Compound & Symmetry & Case & Method & Result & experiment \\
\hline
β-brass (ZnCu) & - & (110) face, film 12.4 angstroms in thickness & PBE+D3(BJ) & E_vac − EF 4.69 eV & - \\
niobium diselenide (NbSe2) & - & atomically thin sheet & DFT-LDA & lattice parameter along the a axis 3.397 Å; thickness excluding van der Waals radii 3.330 Å & - \\
antifluorite magnesium stannide & - & neutral Sn vacancy (V(Sn)), 24-site supercell, μ_Mg at the Mg-rich limit & DFT-LDA & E_form 1.57 eV & - \\
PdTeSe(11-20) surface & P3m1 & film 5.9 angstroms in thickness & DFT (PBEsol) & average nearest-neighbour interatomic distance 2.519 Å; height difference between the highest and lowest nuclei in the film 3.728 Å; shortest interatomic distance d_min 2.432 Å & - \\
ZnCdTe2 & P-4m2 & - & DFT (r2SCAN) & computed largest eigenvalue gap in the neighborhood of the Fermi level 1.346 eV; computed energy gap between occupied and unoccupied states 1.346 eV & - \\
Ge4TeSe3 & R3m & - & DFT (PBEsol) & bulk modulus 46 GPa & Ge4TeSe3 (alloy, P63mc): bulk modulus 20 GPa (synchrotron powder XRD in a diamond anvil cell) \\
L12 Au3Pd(111) surface & - & film 4.7 angstroms in thickness & DFT (PBE) & E_vac − EF 5.50 eV & - \\
SnInAuAg5 & I212121 & - & DFT-LDA & formation energy -0.05 eV per atom & - \\